Calculated properties

cassiterite (SnO2), ε = +3.6% along [001], all other strain components zero by GW (G0W0 from r2SCAN) -> computed band gap E_g 2.3 eV; vs experiment: unstrained SnO2 (rutile, P42/mnm): band gap 3.7 eV (0 K)
CaCu2SiS4 (space group I-42m), -0.8% uniaxial strain along [100] by DFT-HSE06 -> computed band gap E_g 3.1 eV
Al5Rh (space group P-62m) by DFT-HSE06 -> computed band gap E_g 0.0 eV
GaB2P3 (space group P3m1), +1.6% isotropic strain within the (0001) plane by DFT-r2SCAN -> computed band gap E_g 0.6 eV
InAlNa2H8 (space group Amm2) by DFT-HSE06 -> computed band gap E_g 5.5 eV
InPd (space group Pm-3m), +2% isotropic strain within the (111) plane by M06-SX -> computed band gap E_g 0.0 eV; vs experiment: unstrained InPd (B2, Pm-3m): band gap 0 eV (a metal, no gap)
GaAlTe3 (space group Cc), +2% isotropic strain within the (100) plane by LAK -> computed band gap E_g 0.9 eV
2H-WSe2 (space group P63/mmc) by optB88-vdW -> computed band gap E_g 1.0 eV; vs experiment: band gap 1.2 eV (layer-type)
MoCo2VTa2 (space group C2/m) by DFT-HSE06 -> computed band gap E_g 0.0 eV
Ga2Al3As3Sb2 (space group Imm2), -1.5% biaxial strain in the (001) plane by DFT-HSE06 -> computed band gap E_g 1.4 eV
B2NAs (space group P-4m2) by CAM-B3LYP -> computed band gap E_g 3.9 eV
NbPt (space group Pmma), +0.8% uniaxial strain along [001] by DFT-r2SCAN -> computed band gap E_g 0.0 eV; vs experiment: unstrained NbPt (phase not stated): band gap 0 eV (a metal, no gap)
Sn3Si (space group P-4m2) by DFT-PBEsol -> computed band gap E_g 0.0 eV
TiWSe3Te (space group P3m1), under biaxial strain of -4.5% in the (0001) plane, other dimensions fixed by rev-vdW-DF2 -> computed band gap E_g 0.0 eV
Ba2MgS2Br2 (space group I4/mmm) by MS1 -> computed band gap E_g 3.1 eV
MoTiZrN3 (space group Imm2) by AM05 -> computed band gap E_g 0.0 eV
W2AuPd3 (space group Pmm2) by DFT-HSE06 -> computed band gap E_g 0.0 eV
PtNi3Ge2 (space group P4mm) by WC -> computed band gap E_g 0.0 eV
Al3Ni2 (space group P63/mmc), constrained to the Ni2Si3 lattice by DFT-PBEsol -> computed band gap E_g 0.0 eV
SnSi3 (space group P-4m2), +1.5% uniaxial strain along [100] by revM11 -> computed band gap E_g 4.4 eV
La2LiC3O9F (space group P-6m2) by DFT-HSE06 -> computed band gap E_g 5.9 eV
Al3PSb2 (space group I-4m2), -0.5% isotropic strain within the (110) plane by DFT-HSE06 -> computed band gap E_g 1.5 eV
Ba2Cu2Cd2S5 (space group C2/m), -1% uniaxial strain along [001] by DFT (LDA) -> computed band gap E_g 1.1 eV; vs experiment: unstrained Ba2Cu2Cd2S5 (C2/m): band gap 2.21 eV (UV-vis diffuse reflectance)
Al2La6O (space group Fm-3m), ε = +1.5% along [110], all other strain components zero by r2SCAN+SOC -> computed band gap E_g 0.0 eV